Experimentally, Si3N4 (P31c) has an optical gap of 5.6 eV (powder, diffuse reflectance edge). When alpha-silicon nitride is calculated with HSE06, the calculated minimum direct energy gap is 6.162 eV.

When tetragonal ordered Hf0.75Zr0.25O2 (No. 121) is calculated with PBE0@PBE, the calculated minimum direct energy gap is 7.094 eV.